Li2ZnO2 [#164], without spin polarization by DFT-r2SCAN => mean atomic volume 9 Å³/atom
RbIO3 [Cmc21] by DFT-r2SCAN => mean atomic volume 19 Å³/atom; vs measured: RbIO3 (Pm-3m): volume = 18.47 Å³/atom (diffraction)
KAgBi2S4 [#36] by DFT-r2SCAN => mean atomic volume 27 Å³/atom
O3-NaScO2 by r2SCAN+rVV10 => mean atomic volume 12 Å³/atom; vs measured: volume = 11.77 Å³/atom (diffraction)
ordered Ge0.5Si0.5 [#187] by DFT-r2SCAN => mean atomic volume 21 Å³/atom
Rb2TiO3 [#63] by DFT-r2SCAN => mean atomic volume 21 Å³/atom
Mg2Pt [#140] by DFT-r2SCAN => mean atomic volume 19 Å³/atom
Y2B3H [#63] by DFT-r2SCAN => mean atomic volume 12 Å³/atom